First-principles data

| Compound | Symmetry | Case | Theory | Result | measured |
|---|---|---|---|---|---|
| Ga2AlAs3 | Imm2 | uniaxially strained by +2% along [010] | DFT-PBEsol | lattice constant a 4.026 Å; lattice constant b 12.31 Å; lattice constant c 5.627 Å; density 4.660 g/cm³; mean distance to the nearest neighbour 2.464 Å; shortest distance from As to its first shell of neighbours 2.459 Å | - |
| Au3Sn2Sb2 | Cm | - | PET-OMat-S (machine-learned potential) | lowest optical phonon at the zone centre (negative if imaginary) 10.38 cm⁻¹ | - |
| Al2Ga2P3As | Pm | - | GW (G0W0 from PBE) | calculated band gap 1.93 eV | - |
| ReMn5Pt2 | Amm2 | -2.4% uniaxial strain along [001] | DFT-PBEsol | longest distance from Pt to its first shell of neighbours 2.658 Å; mean transverse strain 0.647 % | - |
| TiO2 | P3121 | +2.4% biaxial strain in the (0001) plane | MACE-MPA-0 (machine-learned potential) | volume 20.4 Å³ per atom | unstrained TiO2 (P42/mnm): volume 10.41 Å³/atom (diffraction) |
| ZrSe2 | P-3m1 | - | PBE+D3(BJ) | elastic constant C44 15.38 GPa | - |
| β-Si3N4 | P63/m | -2% biaxial strain in the (0001) plane | DFT-PBEsol | hole mass (harmonic mean over directions) 0.949 m_e; mean in-plane stress, positive in tension -11.38 GPa | - |
| La3TiAl2O9 | P4/mmm | +2% uniaxial strain along [110] | DFT-PBE | volume 11.7 Å³ per atom | - |